Computed values

At the Boltzmann equation in r2SCAN level, trigonal SrGeTeO6 (P312, trigonal) shows a relative coherence contribution to the lattice thermal conductivity at room temperature (BTE, r2SCAN) of 2.02 %, a max/min LTC anisotropy at room temperature (DFT-r2SCAN + BTE) of 2.16, a worst-direction phonon thermal conductivity kph at room temperature (Boltzmann transport, r2SCAN) of 5.68 W/mK, a mean relative spectral width of the phonon modes at room temperature from Boltzmann transport theory at the r²SCAN level of 1.07 % and a r2SCAN direction-averaged lattice thermal conductivity κL at room temperature of 10.1 W/mK.
According to Boltzmann equation in r2SCAN, chalcopyrite copper gallium telluride has a relative coherence contribution to the lattice thermal conductivity at room temperature (BTE, r2SCAN) of 1.25 %, a maximum-to-minimum directional phonon thermal conductivity ratio at room temperature from the r²SCAN functional of 1, a lowest directional κL at room temperature (r2SCAN) of 11.74 W/mK, a mode-averaged phonon linewidth normalized by frequency at room temperature with the r2SCAN meta-GGA of 1.0 % and an isotropic average of the lattice thermal conductivity tensor at room temperature (Boltzmann transport, r2SCAN meta-GGA) of 11.75 W/mK. When it is measured, the thermal conductivity is 8 W/(m K) (polycrystal, 295 K, laser flash with Dulong-Petit heat capacity).
According to Boltzmann equation in r2SCAN, orthorhombic tantalum(V) oxide (Pmmn, orthorhombic) has a relative coherence contribution to the lattice thermal conductivity at room temperature (BTE, r2SCAN) of 4.67 %, a max/min LTC anisotropy at room temperature (DFT-r2SCAN + BTE) of 3.67, a worst-direction phonon thermal conductivity kph at room temperature (Boltzmann transport, r2SCAN) of 4.77 W/mK, a mean relative spectral width of the phonon modes at room temperature from Boltzmann transport theory at the r²SCAN level of 2.70 %, an isotropic average of the lattice thermal conductivity tensor at room temperature (Boltzmann transport, r2SCAN meta-GGA) of 10.82 W/mK and a r2SCAN orientationally averaged lattice thermal conductivity κ_lat for 20 nm grains at room temperature of 6.25 W/mK. Experimentally, Ta2O5 (phase not stated) has a thermal conductivity of 0.2 W/(m K) (thin film coating, photothermal displacement).
At the Boltzmann equation in r2SCAN level, tetragonal Zn2GeSiAs4 (I-4, tetragonal) shows a relative coherence contribution to the lattice thermal conductivity at room temperature (BTE, r2SCAN) of 0.52 %, a max/min LTC anisotropy at room temperature (DFT-r2SCAN + BTE) of 1.02, a worst-direction phonon thermal conductivity kph at room temperature (Boltzmann transport, r2SCAN) of 19.12 W/mK, a mean relative spectral width of the phonon modes at room temperature from Boltzmann transport theory at the r²SCAN level of 0.54 % and an isotropic average of the lattice thermal conductivity tensor at room temperature (Boltzmann transport, r2SCAN meta-GGA) of 19.33 W/mK.
According to Boltzmann equation in r2SCAN, monoclinic La2OC2N4 (C2/c, monoclinic) has a relative coherence contribution to the lattice thermal conductivity at room temperature (BTE, r2SCAN) of 8.16 %, a max/min LTC anisotropy at room temperature (DFT-r2SCAN + BTE) of 1.11, a worst-direction phonon thermal conductivity kph at room temperature (Boltzmann transport, r2SCAN) of 3.37 W/mK, a mean relative spectral width of the phonon modes at room temperature from Boltzmann transport theory at the r²SCAN level of 2.54 % and a r2SCAN direction-averaged lattice thermal conductivity κL at room temperature of 3.53 W/mK.
According to Boltzmann equation in r2SCAN, triclinic W3TeO12 (P1, triclinic) has a relative coherence contribution to the lattice thermal conductivity at room temperature (BTE, r2SCAN) of 4.12 %, a maximum-to-minimum directional phonon thermal conductivity ratio at room temperature from the r²SCAN functional of 1.22, a lowest directional κL at room temperature (r2SCAN) of 10.01 W/mK, a mode-averaged phonon linewidth normalized by frequency at room temperature with the r2SCAN meta-GGA of 1.5 % and an isotropic average of the lattice thermal conductivity tensor at room temperature (Boltzmann transport, r2SCAN meta-GGA) of 10.99 W/mK.
At the Boltzmann equation in r2SCAN level, trigonal PbCaTeO6 (P312, trigonal) shows a relative coherence contribution to the lattice thermal conductivity at room temperature (BTE, r2SCAN) of 3.00 %, a max/min LTC anisotropy at room temperature (DFT-r2SCAN + BTE) of 1.85, a worst-direction phonon thermal conductivity kph at room temperature (Boltzmann transport, r2SCAN) of 3.53 W/mK, a mean relative spectral width of the phonon modes at room temperature from Boltzmann transport theory at the r²SCAN level of 1.40 % and a r2SCAN direction-averaged lattice thermal conductivity κL at room temperature of 5.53 W/mK.
According to Boltzmann equation in r2SCAN, rhombohedral Cr2InKO8 (R-3, rhombohedral) has a relative coherence contribution to the lattice thermal conductivity at room temperature (BTE, r2SCAN) of 18.98 %, a max/min LTC anisotropy at room temperature (DFT-r2SCAN + BTE) of 2.15, a worst-direction phonon thermal conductivity kph at room temperature (Boltzmann transport, r2SCAN) of 0.82 W/mK, a mean relative spectral width of the phonon modes at room temperature from Boltzmann transport theory at the r²SCAN level of 4.08 % and a r2SCAN direction-averaged lattice thermal conductivity κL at room temperature of 1.5 W/mK.
At the Boltzmann equation in r2SCAN level, CaGe2O5 (P-1) shows a relative coherence contribution to the lattice thermal conductivity at room temperature (BTE, r2SCAN) of 6.93 %, a max/min LTC anisotropy at room temperature (DFT-r2SCAN + BTE) of 1.41, a worst-direction phonon thermal conductivity kph at room temperature (Boltzmann transport, r2SCAN) of 6.40 W/mK, a mean relative spectral width of the phonon modes at room temperature from Boltzmann transport theory at the r²SCAN level of 1.69 % and a r2SCAN direction-averaged lattice thermal conductivity κL at room temperature of 7.56 W/mK.
At the Boltzmann equation in r2SCAN level, monoclinic ZnCu2SiSe3S (Cm, monoclinic) shows a relative coherence contribution to the lattice thermal conductivity at room temperature (BTE, r2SCAN) of 2.06 %, a max/min LTC anisotropy at room temperature (DFT-r2SCAN + BTE) of 1.04, a worst-direction phonon thermal conductivity kph at room temperature (Boltzmann transport, r2SCAN) of 5.21 W/mK, a mean relative spectral width of the phonon modes at room temperature from Boltzmann transport theory at the r²SCAN level of 2.41 % and an isotropic average of the lattice thermal conductivity tensor at room temperature (Boltzmann transport, r2SCAN meta-GGA) of 5.28 W/mK.
According to Boltzmann equation in r2SCAN+rVV10, ilmenite-type LiNbO3 (R-3) has a relative coherence contribution to the lattice thermal conductivity at room temperature (BTE, r2SCAN) of 14.11 %, a max/min LTC anisotropy at room temperature (DFT-r2SCAN + BTE) of 1.22, a worst-direction phonon thermal conductivity kph at room temperature (Boltzmann transport, r2SCAN) of 3.24 W/mK, a mean relative spectral width of the phonon modes at room temperature from Boltzmann transport theory at the r²SCAN level of 5.28 %, an isotropic average of the lattice thermal conductivity tensor at room temperature (Boltzmann transport, r2SCAN meta-GGA) of 3.73 W/mK and a mean phonon thermal conductivity κph at room temperature and 20 nm grain size calculated using r2SCAN with van der Waals corrections of 2.33 W/mK. When LiNbO3 (R3c) is measured, the thermal conductivity is 4.6 W/(m K).
According to Boltzmann equation in r2SCAN, orthorhombic ZnBa2Sb2 (Ibam, orthorhombic) has a relative coherence contribution to the lattice thermal conductivity at room temperature (BTE, r2SCAN) of 6.77 %, a max/min LTC anisotropy at room temperature (DFT-r2SCAN + BTE) of 1.41, a worst-direction phonon thermal conductivity kph at room temperature (Boltzmann transport, r2SCAN) of 1.20 W/mK, a mean relative spectral width of the phonon modes at room temperature from Boltzmann transport theory at the r²SCAN level of 1.88 % and an isotropic average of the lattice thermal conductivity tensor at room temperature (Boltzmann transport, r2SCAN meta-GGA) of 1.45 W/mK.
At the Boltzmann equation in r2SCAN level, rhombohedral thorium(IV) nitride (R-3m, rhombohedral) shows a relative coherence contribution to the lattice thermal conductivity at room temperature (BTE, r2SCAN) of 5.90 %, a max/min LTC anisotropy at room temperature (DFT-r2SCAN + BTE) of 1.30, a worst-direction phonon thermal conductivity kph at room temperature (Boltzmann transport, r2SCAN) of 4.55 W/mK, a mean relative spectral width of the phonon modes at room temperature from Boltzmann transport theory at the r²SCAN level of 3.28 % and a r2SCAN direction-averaged lattice thermal conductivity κL at room temperature of 5.47 W/mK.
According to Boltzmann equation in r2SCAN+rVV10, triclinic Al2Si4O12 (P-1, triclinic) has a relative coherence contribution to the lattice thermal conductivity at room temperature (BTE, r2SCAN) of 2.28 %, a max/min LTC anisotropy at room temperature (DFT-r2SCAN + BTE) of 12.60, a worst-direction phonon thermal conductivity kph at room temperature (Boltzmann transport, r2SCAN) of 2.45 W/mK, a mean relative spectral width of the phonon modes at room temperature from Boltzmann transport theory at the r²SCAN level of 0.99 %, an isotropic average of the lattice thermal conductivity tensor at room temperature (Boltzmann transport, r2SCAN meta-GGA) of 19.83 W/mK and a mean phonon thermal conductivity κph at room temperature and 20 nm grain size calculated using r2SCAN with van der Waals corrections of 7.76 W/mK.
At the Boltzmann equation in r2SCAN level, SrCa2P2 (P-3m1) shows a relative coherence contribution to the lattice thermal conductivity at room temperature (BTE, r2SCAN) of 3.06 %, a max/min LTC anisotropy at room temperature (DFT-r2SCAN + BTE) of 1.21, a worst-direction phonon thermal conductivity kph at room temperature (Boltzmann transport, r2SCAN) of 3.72 W/mK, a mean relative spectral width of the phonon modes at room temperature from Boltzmann transport theory at the r²SCAN level of 1.91 %, an isotropic average of the lattice thermal conductivity tensor at room temperature (Boltzmann transport, r2SCAN meta-GGA) of 4.24 W/mK and a r2SCAN orientationally averaged lattice thermal conductivity κ_lat for 20 nm grains at room temperature of 1.89 W/mK.
At the Boltzmann equation in r2SCAN level, monoclinic thallium tetrafluoroaluminate (C2/c, monoclinic) shows a relative coherence contribution to the lattice thermal conductivity at room temperature (BTE, r2SCAN) of 18.57 %, a maximum-to-minimum directional phonon thermal conductivity ratio at room temperature from the r²SCAN functional of 6.1, a lowest directional κL at room temperature (r2SCAN) of 0.57 W/mK, a mode-averaged phonon linewidth normalized by frequency at room temperature with the r2SCAN meta-GGA of 7.3 % and an isotropic average of the lattice thermal conductivity tensor at room temperature (Boltzmann transport, r2SCAN meta-GGA) of 2.44 W/mK.